DFT results

| compound | space group | case | measured | theory | atomic volume [A^3/atom] |
|---|---|---|---|---|---|
| monoclinic WSeTe | Pm | - | - | PBE+D3(BJ) | 22 |
| hexagonal RuZrSi | P-62m | ε_biax = -3% in the (0001) plane | unstrained RuZrSi (P-62m): volume 15.78 Å³/atom (diffraction) | PET-OMAD-S (machine-learned potential) | 15 |